compound & symmetry & case & theory & volume per atom [Å³ per atom] & measured \\
\hline
CdO3Sr2 & #164 & - & PBEsol & 15.3 & - \\
plumbous oxide & #198 & - & r²SCAN & 19.7 & PbO (P4/nmm): volume 19.84 Å³/atom (diffraction) \\
Ag2AsPSr2 & #187 & at 2 GPa & TM & 22.7 & - \\
Ru2Cu & R32 & - & optB88-vdW & 13.3 & - \\
Al2Ir3Ta & #123 & - & LDA & 13.9 & - \\
Pt2W & #71 & +2% biaxial strain in the (001) plane & PBEsol & 15.4 & - \\
LaZr3 & #187 & - & PET-OMat-S (machine-learned potential) & 25.8 & - \\
gallium monoselenide & #12 & - & r2SCAN+D3(BJ) & 24.6 & GaSe (P63/mmc): volume 24.24 Å³/atom (diffraction) \\
Pb2SnS2Te & P-3m1 & at 2 GPa & PBEsol & 26.4 & - \\
MgRhN & P4/mmm & - & MS-PBEl & 12.4 & - \\
NaSeTeY & #160 & - & r²SCAN & 28.5 & - \\
Cs2H9Mg3Rb & #166 & - & r²SCAN & 16.1 & - \\
boron monoselenide & #160 & - & SCAN+rVV10 & 16.3 & - \\
BiCuSe2 & #160 & - & PET-OMat-S (machine-learned potential) & 30.0 & - \\
P2RuSc6 & #189 & - & N12 & 18.1 & - \\
O2YZr & #123 & - & OFR2 & 12.6 & - \\
Ru7Cu & Cmm2 & - & PBEsol & 13.2 & - \\
AuInSTe & #24 & - & r2SCAN+SOC & 28.3 & - \\
HgMg3Se3Te & P3m1 & -2.4% biaxial strain in the (11-20) plane & r2SCAN+D3(BJ)-ATM & 27.6 & - \\
Cl3Si & #148 & - & LDA & 25.8 & - \\
BaP3 & #12 & +3% biaxial strain in the (100) plane & PBEsol & 24.7 & - \\
Ag2Rb2SeTe & #187 & - & ωB97X & 32.8 & - \\
AgHfZr2 & #123 & - & r²SCAN & 21.4 & - \\
LaYO3 & P-3m1 & 2 + 2 superlattice & r²SCAN & 15.0 & - \\